Formula	Space group	Functional	Result	expt.
WLa$_2$O$_6$	P2$_1$2$_1$2$_1$	r2SCAN shifted to the HSE06 gap	static index of refraction (electronic only) 2.07; high-frequency dielectric constant 4.30; refractive index at 589 nm 2.13; Δn(λ → ∞) 0.006; optical birefringence at 589 nm 0.006; V-number 29	-
VTaCu$_6$Te$_8$	P-4m2	r2SCAN+rVV10 shifted to the HSE06 gap	static index of refraction (electronic only) 3.17; high-frequency dielectric constant 10.0; refractive index at 589 nm 4.34; Δn(λ → ∞) 0.001; optical birefringence at 589 nm 0.084; energy at which direct absorption first reaches 1 per micrometre 1.87 eV	-
C$_{12}$H$_{12}$N$_2$O$_7$	P2$_1$2$_1$2	r2SCAN+rVV10 shifted to the HSE06 gap	static index of refraction (electronic only) 1.75; high-frequency dielectric constant 3.07; refractive index at 589 nm 1.80; Δn(λ → ∞) 0.322; optical birefringence at 589 nm 0.361; V-number 22	-
Ca4Ta6O19	I23	r2SCAN shifted to the HSE06 gap	static index of refraction (electronic only) 1.99; high-frequency dielectric constant 3.97; refractive index at 589 nm 2.04; V-number 31; energy at which direct absorption first reaches 1 per micrometre 4.55 eV; calculated absorption edge offset above E$_g$ 0.23 eV	-
MgLiPS$_4$	I-4	r2SCAN shifted to the HSE06 gap	static index of refraction (electronic only) 2.03; high-frequency dielectric constant 4.12; refractive index at 589 nm 2.09; Δn(λ → ∞) 0.063; optical birefringence at 589 nm 0.067; V-number 24	-
AlAgFr$_2$Cl$_6$	Fm-3m	r2SCAN+rVV10 shifted to the HSE06 gap	static index of refraction (electronic only) 1.82; high-frequency dielectric constant 3.32; refractive index at 589 nm 1.85; V-number 40; energy at which direct absorption first reaches 1 per micrometre 4.42 eV; calculated absorption edge offset above E$_g$ 0.68 eV	-
GaGdO$_3$	R-3c	r2SCAN shifted to the HSE06 gap	static index of refraction (electronic only) 2.03; high-frequency dielectric constant 4.11; refractive index at 589 nm 2.06; Δn(λ → ∞) 0.068; optical birefringence at 589 nm 0.070; V-number 48	-
TlCdBr2F	P21/m	r2SCAN+rVV10 shifted to the HSE06 gap	static index of refraction (electronic only) 1.98; high-frequency dielectric constant 3.93; refractive index at 589 nm 2.04; Δn(λ → ∞) 0.050; optical birefringence at 589 nm 0.055; V-number 22	-
TiCuRbSeS$_2$	P2$_1$/m	r2SCAN shifted to the HSE06 gap	static index of refraction (electronic only) 2.86; high-frequency dielectric constant 8.16; refractive index at 589 nm 3.54; Δn(λ → ∞) 0.705; optical birefringence at 589 nm 1.925; energy at which direct absorption first reaches 1 per micrometre 1.16 eV	-
ZnSrOSe	Cmc2$_1$	r2SCAN shifted to the HSE06 gap	static index of refraction (electronic only) 2.12; high-frequency dielectric constant 4.51; refractive index at 589 nm 2.21; Δn(λ → ∞) 0.142; optical birefringence at 589 nm 0.178; V-number 17	-
PdSeO$_3$	Pnma	r2SCAN shifted to the HSE06 gap	static index of refraction (electronic only) 2.26; high-frequency dielectric constant 5.10; refractive index at 589 nm 2.38; Δn(λ → ∞) 0.302; optical birefringence at 589 nm 0.362; V-number 13	-
ordered Rb$_{0.5}$Na$_{0.5}$TlBr$_2$	P2/m	r2SCAN+rVV10 shifted to the HSE06 gap	static index of refraction (electronic only) 1.91; high-frequency dielectric constant 3.65; refractive index at 589 nm 1.97; Δn(λ → ∞) 0.022; optical birefringence at 589 nm 0.027; V-number 20	-
CrHgCsBr$_6$	P312	r2SCAN+U+rVV10 shifted to the HSE06 gap	static index of refraction (electronic only) 1.90; high-frequency dielectric constant 3.62; refractive index at 589 nm 1.99; Δn(λ → ∞) 0.055; optical birefringence at 589 nm 0.073; V-number 13	-
CaCO$_3$	Pnma	r2SCAN shifted to the HSE06 gap	static index of refraction (electronic only) 1.61; high-frequency dielectric constant 2.60; refractive index at 589 nm 1.63; Δn(λ → ∞) 0.117; optical birefringence at 589 nm 0.122; V-number 66	refractive index 1.63 (aragonite, at 589 nm, single value), size of the birefringence 0.156 (aragonite, at 589 nm); CaCO3 (calcite, R-3c): electronic permittivity 2.683 (in the basal plane, extrapolated from visible refractive index, refractive index dispersion)
TiP4O12	C2/c	r2SCAN shifted to the HSE06 gap	static index of refraction (electronic only) 1.72; high-frequency dielectric constant 2.95; refractive index at 589 nm 1.75; Δn(λ → ∞) 0.108; optical birefringence at 589 nm 0.128; V-number 27	-
Sb$_3$O$_{13}$P$_3$	P2$_1$/m	r2SCAN shifted to the HSE06 gap	static index of refraction (electronic only) 1.80; high-frequency dielectric constant 3.25; refractive index at 589 nm 1.89; Δn(λ → ∞) 0.105; optical birefringence at 589 nm 0.248; energy at which direct absorption first reaches 1 per micrometre 2.45 eV	-
Sr3Ac2UP6	C2/m	r2SCAN+rVV10 shifted to the HSE06 gap	static index of refraction (electronic only) 3.17; high-frequency dielectric constant 10.0; refractive index at 589 nm 3.52; Δn(λ → ∞) 0.171; optical birefringence at 589 nm 0.604; energy at which direct absorption first reaches 1 per micrometre 1.46 eV	-
C$_{23}$H$_{14}$O	P-1	r2SCAN+rVV10 shifted to the HSE06 gap	static index of refraction (electronic only) 2.07; high-frequency dielectric constant 4.27; refractive index at 589 nm 2.34; Δn(λ → ∞) 0.740; optical birefringence at 589 nm 1.221; energy at which direct absorption first reaches 1 per micrometre 2.52 eV	-
In$_3$NaK$_2$Cl$_6$	C2/m	r2SCAN+rVV10 shifted to the HSE06 gap	static index of refraction (electronic only) 1.95; high-frequency dielectric constant 3.81; refractive index at 589 nm 2.04; Δn(λ → ∞) 0.055; optical birefringence at 589 nm 0.089; V-number 13	-
C$_{15}$H$_9$Cl$_2$NO$_3$	P-1	r2SCAN+rVV10 shifted to the HSE06 gap	static index of refraction (electronic only) 1.96; high-frequency dielectric constant 3.83; refractive index at 589 nm 2.10; Δn(λ → ∞) 0.721; optical birefringence at 589 nm 0.971; energy at which direct absorption first reaches 1 per micrometre 2.91 eV	-
HoCe$_2$K$_3$S$_6$	C2/m	r2SCAN+rVV10 shifted to the HSE06 gap	static index of refraction (electronic only) 2.01; high-frequency dielectric constant 4.03; refractive index at 589 nm 2.06; Δn(λ → ∞) 0.098; optical birefringence at 589 nm 0.114; V-number 24	-
CuLaSrSbO$_6$	Pc	r2SCAN shifted to the HSE06 gap	static index of refraction (electronic only) 1.98; high-frequency dielectric constant 3.92; refractive index at 589 nm 2.02; Δn(λ → ∞) 0.069; optical birefringence at 589 nm 0.084; V-number 31	-
orthorhombic Ga$_2$Se$_3$	-	r2SCAN+rVV10 shifted to the HSE06 gap	static index of refraction (electronic only) 2.63; high-frequency dielectric constant 6.91; refractive index at 589 nm 2.86; Δn(λ → ∞) 0.080; optical birefringence at 589 nm 0.078; energy at which direct absorption first reaches 1 per micrometre 2.06 eV	Ga2Se3 (F-43m): refractive index 2.7 (Wemple-DiDomenico fit to the index from reflectance below the gap); Ga2Se3 (phase not stated): electronic permittivity 8.9
C4H6Cl2CuN2O2	Pc	r2SCAN+rVV10 shifted to the HSE06 gap	static index of refraction (electronic only) 1.79; high-frequency dielectric constant 3.20; refractive index at 589 nm 1.83; Δn(λ → ∞) 0.194; optical birefringence at 589 nm 0.222; V-number 25	-
PrErS3	P21/m	r2SCAN shifted to the HSE06 gap	static index of refraction (electronic only) 2.57; high-frequency dielectric constant 6.63; refractive index at 589 nm 2.78; Δn(λ → ∞) 0.020; optical birefringence at 589 nm 0.034; energy at which direct absorption first reaches 1 per micrometre 2.27 eV	-
SnScCuS$_4$	Imma	r2SCAN shifted to the HSE06 gap	static index of refraction (electronic only) 3.00; high-frequency dielectric constant 9.03; refractive index at 589 nm 3.52; Δn(λ → ∞) 0.228; optical birefringence at 589 nm 0.271; energy at which direct absorption first reaches 1 per micrometre 0.87 eV	-
C$_{20}$H$_{40}$CuN$_6$O$_8$	P-1	r2SCAN+rVV10 shifted to the HSE06 gap	static index of refraction (electronic only) 1.61; high-frequency dielectric constant 2.59; refractive index at 589 nm 1.63; Δn(λ → ∞) 0.154; optical birefringence at 589 nm 0.163; V-number 53	-
YCu$_3$O$_6$H$_6$Cl$_3$	P-3m1	r2SCAN shifted to the HSE06 gap	static index of refraction (electronic only) 1.78; high-frequency dielectric constant 3.17; refractive index at 589 nm 1.81; Δn(λ → ∞) 0.023; optical birefringence at 589 nm 0.037; V-number 32	-
VCl$_5$	P-1	r2SCAN+rVV10 shifted to the HSE06 gap	static index of refraction (electronic only) 2.52; high-frequency dielectric constant 6.36; refractive index at 589 nm 3.45; Δn(λ → ∞) 0.335; optical birefringence at 589 nm 0.920; energy at which direct absorption first reaches 1 per micrometre 2.13 eV	-
ZnPbRb$_2$F$_6$	Fm-3m	r2SCAN shifted to the HSE06 gap	static index of refraction (electronic only) 1.59; high-frequency dielectric constant 2.54; refractive index at 589 nm 1.61; V-number 43; energy at which direct absorption first reaches 1 per micrometre 6.30 eV; calculated absorption edge offset above E$_g$ 0.81 eV	-
CoY$_7$Cl$_{12}$	R-3	r2SCAN+rVV10 shifted to the HSE06 gap	static index of refraction (electronic only) 2.54; high-frequency dielectric constant 6.43; refractive index at 589 nm 1.68; Δn(λ → ∞) 0.257; optical birefringence at 589 nm 0.309; energy at which direct absorption first reaches 1 per micrometre 0.82 eV	-
Li$_6$NBr$_2$Cl	I4/m	r2SCAN shifted to the HSE06 gap	static index of refraction (electronic only) 1.84; high-frequency dielectric constant 3.40; refractive index at 589 nm 1.90; Δn(λ → ∞) 0.002; optical birefringence at 589 nm 0.006; V-number 20	-